PET-OMat-S (machine-learned potential) predicts that hexagonal FeNiSi [P6_3/mmc] has a c44 of 48.77 GPa, a VRH Poisson's ratio of 0.349, a vL (polycrystal) of 6.117 km/s, a S-wave velocity of the polycrystalline material of 2.942 km/s and a Debye temperature from elastic constants of 441.6 K.

rMS-RPBEl predicts that PuGa2 [P6/mmm] has a mean density of states in a window of roughly ±0.2 eV centred on EF of 1.677 states/eV per atom, a ⟨vF⟩ of 1.611 10⁵ m/s, an electron spin polarization in an energy window around EF of 66.49 % and a largest single-site spin moment (m_max) of 5.344 Bohr magnetons.

MACE-MPA-0 (machine-learned potential) predicts that tetragonal Ca2LiIn3Al4 [P-4m2] has an average volume per atom of 23.6 A^3/atom.

DFT (PBEsol) gives Ni2Ge2TeSe [P21] a formation enthalpy of -0.25 eV/atom.

r2SCAN meta-GGA predicts that orthorhombic ZrTaNb6 [Amm2] (+2.4% shear strain between [001] and [010]) has a mean NN distance of 2.832 Å, a shortest Nb nearest-neighbour distance of 2.803 Å and a largest Nb–ligand distance in the first coordination shell of 3.573 Å.

DFT (PBEsol) gives SrMg4Ag5 [P4/mmm] a bulk modulus of 59 GPa.

HSE06 hybrid DFT predicts that rhombohedral Sc2Rh4ZnIn [R-3m] has a mean density of states in a window of roughly ±0.2 eV centred on EF of 0.256 states/eV per atom.

r²SCAN+rVV10+SOC gives OsO2F4 [P61] (remark: doubtful) a conduction-band effective mass of 6.41 m_0.

r2SCAN meta-GGA gives Ta6CN5 [Amm2] a computed bandgap energy of 0.00 eV.

r2SCAN meta-GGA gives rhombohedral Mg3Zn4Se7 [R3m] an average volume per atom of 24.2 A^3/atom.

rMS-RPBEl gives monoclinic PdCr2Te4 [C2/m] (remark: not the ground state) a total magnetic moment per atom of 0.83 μB/atom.

r2SCAN meta-GGA gives V4O9 [Pnma] a lattice parameter along the a axis of 17.47 Å, a unit cell dimension b of 3.620 Å, a unit cell dimension c of 9.516 Å, a ρ of 3.837 g/cm^3, a mean NN distance of 1.734 Å and a shortest O nearest-neighbour distance of 1.640 Å. In the lab, it shows a = 17.926, b = 3.631, c = 9.396 Å (diffraction, on the paper's own axes) and a density of 3.77 g/cm³ (orthorhombic, X-ray density).

mBEEF gives C24H12Cl4N4O2S8 [P-1] a mean density of states in a window of roughly ±0.4 eV centred on EF of 0.082 states/eV per atom.

revTPSS gives tetragonal CaCu2Sn2 [I4/mmm] a mean density of states in a window of roughly ±0.2 eV centred on EF of 0.334 states/eV per atom.

DFT (PBEsol) predicts that Ca4Zr3O10 [I4/mmm] (at 2 GPa) has a conduction-band effective mass of 0.52 m_0.

HSE06 hybrid DFT gives β-tantalum heminitride (+1.5% biaxial strain in the (0001) plane, other dimensions held) a mean density of states in a window of roughly ±0.2 eV centred on EF of 0.264 states/eV per atom, an E_strain of 12.67 meV atom⁻¹ and an average of the two in-plane principal stresses (tension taken as positive) of 10.02 GPa.

PET-OMAD-S+D3(BJ) (machine-learned potential) predicts that triclinic C7H7FN2S [P-1] (at 2 GPa) has an average volume per atom of 8.7 A^3/atom.

r2SCAN meta-GGA gives rhombohedral Na4KI5 [R-3m] a conduction-band effective mass of 0.30 m_0.

r²SCAN-L predicts that tetragonal Rh5Ni3 [I-4m2] has a total magnetic moment per atom of 0.55 μB/atom.

r²SCAN+D3(BJ) predicts that rhombohedral Ga2TeS [R3m] (-1% uniaxial strain along [1-100]) has an E_strain of 0.730 meV atom⁻¹ and a uniaxial tensile stress (negative in compression) of -0.834 GPa.

DFT (PBEsol) gives rhombohedral ScIn3AlN5 [R3m] (remark: without LO-TO splitting) a highest Γ-point phonon frequency of 723 cm⁻¹.

DFT-LDA predicts that orthorhombic ZnHg2S2Se [Cmc2_1] (remark: doubtful: it includes the strain energy of another functional's geometry) has a formation enthalpy of -0.45 eV/atom.

r2SCAN meta-GGA predicts that tetragonal LaAuIn5 [P4/mmm] has an average volume per atom of 25.6 A^3/atom.

rev-vdW-DF2 predicts that rhombohedral MgSc2S4 (magnesium scandium sulfide) [R-3m] has a lowest q = 0 optical phonon frequency ν_opt (minus sign if imaginary) of 42.65 cm⁻¹.

PBEsol+DMFT predicts that orthorhombic LaMoAl4 [Pmma] has a max. long-lived d moment (PM state) of 0.184 Bohr magnetons, a maximum instantaneous local moment of a d shell of 1.718 Bohr magnetons and a mass enhancement m*/m of 1.074.

BEEF-vdW predicts that HfZrO4 [Cmmm] has a bulk modulus of 200 GPa.

PET-OMat-S (machine-learned potential) predicts that monoclinic Zr4MnPdP2 [Pm] has a lowest q = 0 optical phonon frequency ν_opt (minus sign if imaginary) of 101.0 cm⁻¹.

r2SCAN meta-GGA predicts that Mg2ZnGe2O7 [P-421m] has a formation enthalpy of -2.02 eV/atom.

SCC-DFTB+LJ (tight binding) gives C40H24S2 [P-1] (at 1 GPa) (remark: doubtful) a hole effective mass (harmonic mean over directions) of 4.627 m_0.

DFT-LDA gives trigonal HfNbS3Te [P3m1] (+1.5% uniaxial strain along [1-100]) a mean density of states in a window of roughly ±0.2 eV centred on EF of 0.563 states/eV per atom.

OFR2 predicts that Ni3Si [Pm-3m] has an average volume per atom of 10.4 A^3/atom.

PET-MAD-S 1.6 (machine-learned potential) gives Zr4ZnCd [P4/nmm] (remark: without LO-TO splitting) a highest Γ-point phonon frequency of 183 cm⁻¹.